formula	symmetry	case	method	remark	result	lab value
hafnon (HfSiO4)	-	+1% equibiaxial strain in (110)	DFT-r2SCAN	-	computed band gap 5.9 eV	unstrained HfSiO4 (amorphous): band gap 6.0 eV
WNb5C6	P-6m2	-	DFT-r2SCAN	-	formation energy -0.2 eV/atom	-
Hg4SSe2Te	R3m	-	PET-OMat-S (machine-learned potential)	-	formation energy -0.1 eV/atom	-
Y3PtNi2	P4/mmm	-	optB88-vdW	doubtful: it includes the strain energy of another functional's geometry	formation energy -0.7 eV/atom	-
CaLaRu2Sn2	P4mm	-	DFT-PBEsol	-	elastic constant C33 104.9 GPa; elastic constant C44 16.79 GPa; Drude plasma energy (mean over directions) 2.402 eV; Drude plasma energy (in the basal plane) 2.537 eV; Drude plasma energy (along c) 2.104 eV; resistivity times mean free path, ρλ (mean over directions) 24.48 10⁻¹⁶ Ω m²	-
ZrRhAs	F-43m	-	DFT-PBEsol	-	computed smallest direct gap 1.407 eV	-
MgCdZn5Se7	R3m	-	PBEsol+U	-	volume 23 Å³/atom	-
Pb2ZrTiO6	Pm	-	MACE-MPA-0 (machine-learned potential)	doubtful: it relaxed to a cell whose proportions differ from the given one's by over 8%	transverse speed of sound in a polycrystal 2.090 km/s; elastic Debye temperature 264.0 K	-
Ru3PtAl4	Pmmm	in the unit cell of Ru3NiAl4	r²SCAN+rVV10	-	density of states within about 0.2 eV of the Fermi level 0.476 states/eV per atom	-
Sr2Au3Ge	R-3m	-	PET-OMat-S (machine-learned potential)	-	formation energy -0.6 eV/atom	-
BeHgMgTe3	Imm2	-	MACE-MPA-0 (machine-learned potential)	-	formation energy -0.4 eV/atom	-
KGeAs	R3m	-	DFT-PBEsol	-	hole mass (harmonic mean over directions) 0.270 m_e; shear modulus (Hill average) 22.96 GPa; Young's modulus (Hill average) 56.33 GPa; elastic constant C11 75.13 GPa; elastic constant C12 19.66 GPa	-
CsNaSeF6	P312	+2% equibiaxial strain in (0001)	r²SCAN+D3(BJ)-ATM	-	computed smallest direct gap 4.857 eV	-
MgHfCuZn	Imm2	-	PET-MAD-S 1.6 (machine-learned potential)	-	volume 16 Å³/atom	-
Be2SeTe	I-42d	+0.75% equibiaxial strain in (100)	DFT-r2SCAN	without LO-TO splitting	highest zone-center phonon 564 cm-1	-
chalcopyrite MgGeSb2	-	-	r²SCAN+D3(BJ)-ATM	-	formation energy -0.1 eV/atom	-
PbSn4SeTe4	I4/mmm	-	DFT-PBEsol	-	elastic constant C44 15.13 GPa; Poisson's ratio (Hill average) 0.251; longitudinal speed of sound in a polycrystal 3.524 km/s; transverse speed of sound in a polycrystal 2.031 km/s; elastic Debye temperature 214.8 K	Pb0.2Sn0.8Se0.2Te0.8 (alloy, Fm-3m): Debye temperature 190.5 K (from elastic constants, from measured sound speeds)
SrB2C2	I4/mcm	-	PET-MAD-S 1.6 (machine-learned potential)	-	shear modulus (Hill average) 91.78 GPa; Young's modulus (Hill average) 224.1 GPa; elastic constant C11 376.0 GPa; elastic constant C12 175.9 GPa; elastic constant C13 23.88 GPa; elastic constant C33 167.9 GPa	-
Zr2FeIn	P4/mmm	-	DFT-r2SCAN	doubtful: it relaxed to a cell whose proportions differ from the given one's by over 8%	magnetic moment 0.2 μB/atom	-
Rb3KH4	Cmmm	-	HSEsol	-	volume 25 Å³/atom	-
orthorhombic InVO4	-	ε_[100] = -0.8%, uniaxial	DFT-r2SCAN	-	longest distance from V to its first shell of neighbours 1.770 Å; mean transverse strain 0.355 %	-
In2SiO	R-3m	-	DFT-PBEsol	-	volume 19 Å³/atom	-
wurtzite-kesterite Ag2ZnSiS4	-	+3% equibiaxial strain in (010)	r²SCAN+D3(BJ)-ATM	-	volume 21 Å³/atom	-
CsNa2RhCl6	R-3	P = 2 GPa	DFT-PBEsol	-	volume 27 Å³/atom	-
SrPtTe	I4_1md	in the unit cell of BaPtTe	DFT-PBEsol	without LO-TO splitting	highest zone-center phonon 160 cm-1	-
Cd3In2GaP3Se3	Cm	-0.8% equibiaxial strain in (010)	DD-r²SCANH	-	computed smallest direct gap 1.650 eV	-
NaMgIrH6	F-43m	-	TASK	-	electron effective mass 0.48 m_e	-
BaAl	Cmcm	-	MS1	doubtful: it relaxed to a cell whose proportions differ from the given one's by over 8%	formation energy -0.2 eV/atom	-
rutile SnO2	P4_2/mnm	+3% shear, axes [100] and [001]	DFT-PBEsol	-	computed smallest direct gap 0.831 eV	unstrained SnO2 (tetragonal, P42/mnm): band gap 3.6 eV
Hf2Ru6B	Fm-3m	-	SevenNet-0 (machine-learned potential)	-	bulk modulus 236 GPa	-
W7Ir	C2/m	-	HISS	-	computed band gap 0.0 eV	-
AlGaSnI6	R3	ε_[1-100] = +1%, uniaxial	TASK	-	computed band gap 3.1 eV	-